Calculated properties

Within DFT (LDA), skutterudite cobalt triantimonide is found to have a C33 of 217 GPa, a C44 of 56.3 GPa and a C66 of 56.3 GPa.
tetragonal TbPO4 (terbium(III) phosphate) (I4_1/amd) was studied in DFT-HSE06, where its C33 equals 380 GPa, its C44 equals 73.1 GPa and its C66 equals 17.2 GPa.
Within vdW-DF3-opt2, diaspore (aluminum oxide hydroxide) is found to have a C33 of 266 GPa, a C44 of 94.0 GPa and a C66 of 126 GPa.
Within revTPSS, orthorhombic zinc silicon nitride (Pna2_1) is found to have a lattice parameter a of 5.244 Å, a b lattice parameter of 6.279 Å and a lattice parameter c of 5.042 Å. When it is measured, a = 5.246, b = 6.28, c = 5.022 Å (powder XRD, on the paper's own axes).
Within DFT-PBE, K3Ta2AsS11 (Cc) is found to have a volume of 26.8 A^3/atom. In experiments on it, the volume is 24.22 Å³/atom (100 K, diffraction).
stibnite antimony(III) sulfide was studied in DFT-PBE, where its computed smallest direct gap equals 1.37 eV. As measured, it has a smallest direct gap of 1.72 eV (single crystal, optical absorption).
C54-titanium disilicide was studied in DFT-r2SCAN, where its isotropic shear modulus equals 121 GPa, its isotropic modulus of elasticity E equals 286 GPa, its C11 equals 337 GPa, its C13 equals 86.4 GPa, its C33 equals 426 GPa and its C44 equals 77.5 GPa. Experimentally, it has a shear modulus of 116.9 GPa (single crystal, Hill average of Nakamura's measured elastic constants) and a Young's modulus of 255.6 GPa (ceramic, 293 K, hot pressed, grain size 20-30 um).
tetragonal WNa3O4Cl (P4/nmm) was studied in PBE+D3 (remark: D3 may have made this false), where its heat of formation equals -2.15 eV/atom.
Within r²SCAN+D3, anatase TiO2 (I41/amd) is found to have a volume of 11.3 A^3/atom. In the lab, it shows a volume of 11.17 Å³/atom (diffraction).
NaCl-type barium monotelluride was studied in r²SCAN, corrected for spin-orbit coupling, where its heat of formation equals -2.12 eV/atom. Measurements on it find a formation enthalpy of -64.4 kcal/mol (298 K).
Tm2S3 (Ia-3) was studied in DFT-PBEsol, where its lattice parameter a equals 12.368 Å. In the lab, it shows a = 12.449 Å (θ, Mn2O3 type).
Within BEEF-vdW, half-Heusler niobium iron antimonide is found to have a longitudinal velocity of sound of 5.62 km s⁻¹, a transverse sound velocity vt of 3.06 km s⁻¹ and a T_Debye of 388 K. As measured, NbFeSb (F-43m) has a Debye temperature of 375 K (polycrystal, calorimetric, C/T vs T² fit below 11 K).